P_C (site 3 of 5) in trigonal TaSi₄C₅ (P3m1) (1 in 20) was studied in GFN1-xTB (tight binding), where its density of states within about 0.4 eV of the Fermi level equals 0.234 states/eV per atom.
Within PBE+rVV10L, fcc Ag is found to have a density of states within about 0.4 eV of the Fermi level of 0.315 states/eV per atom.
Within LDA, trigonal HfWS₂Te₂ (P3m1) is found to have a density of states within about 0.4 eV of the Fermi level of 0.440 states/eV per atom.
Ba3Sr (Fm-3m) was studied in WC, where its density of states within about 0.4 eV of the Fermi level equals 1.504 states/eV per atom.
Within GFN1-xTB (tight binding), orthorhombic Ge₂SiC (Pmm2) (remark: doubtful: the cell's symmetry or starting geometry may have kept it from a lower structure) is found to have a density of states within about 0.4 eV of the Fermi level of 0.238 states/eV per atom.
Within LDA, Pt_Cr in tetragonal Cr₂CuS₄ (I4₁/amd) (1 in 8) is found to have a density of states within about 0.4 eV of the Fermi level of 0.371 states/eV per atom, a spin polarisation near the Fermi level of 71.27 %, a net spin moment of the cell of 18.04 μB and a largest spin moment on one atom of 2.733 μB.
Within LAK, trigonal VNbTaN₃ (P3m1) is found to have a density of states within about 0.4 eV of the Fermi level of 0.091 states/eV per atom.
Neutral Tiᵢ in δ′-Ti₂N (I4₁/amd) (30-atom cell) was studied in GGA-PBEsol, where its density of states within about 0.4 eV of the Fermi level equals 0.555 states/eV per atom.
monoclinic Si₂CSn (Cm) was studied in GGA-PBEsol, where its density of states within about 0.4 eV of the Fermi level equals 0.247 states/eV per atom.
Within r²SCAN, Mo substituting for Ta (site 1 of 2) in Hf2Ta3NbC6 (P2/m) (1 in 6) is found to have a density of states within about 0.4 eV of the Fermi level of 0.305 states/eV per atom.
Within GGA-PBE, Fe_Ni in MnP-type NiSi (Pnma) (6.25% Fe) is found to have a density of states within about 0.4 eV of the Fermi level of 0.303 states/eV per atom.
Within rev-vdW-DF2, Sb_Te in trigonal ZrHfSe₃Te (P3m1) (1 in 4) is found to have a density of states within about 0.4 eV of the Fermi level of 0.262 states/eV per atom.
Ga_Si in hexagonal AlBaSi (P6̄m2) (25% Ga) was studied in GGA-PBEsol, where its density of states within about 0.4 eV of the Fermi level equals 0.547 states/eV per atom.
Experiment gives MnS (Fm-3m) an ordered moment of 4.54 μB (for Mn, at 4.2 K, by neutron diffraction). Within GGA-PBE, cubic MnS (Fm3̄m) (remark: not the ground state) is found to have a density of states within about 0.4 eV of the Fermi level of 0.611 states/eV per atom, a spin polarisation near the Fermi level of -19.29 % and a largest spin moment on one atom of 3.882 μB.
orthorhombic Hf₃Ge₄Si₂ (C222) was studied in GGA-PBEsol, where its density of states within about 0.4 eV of the Fermi level equals 0.363 states/eV per atom.
Pd_Ru in trigonal Al₃NiCoRu (P3m1) (25% Pd) was studied in LDA, where its density of states within about 0.4 eV of the Fermi level equals 0.489 states/eV per atom.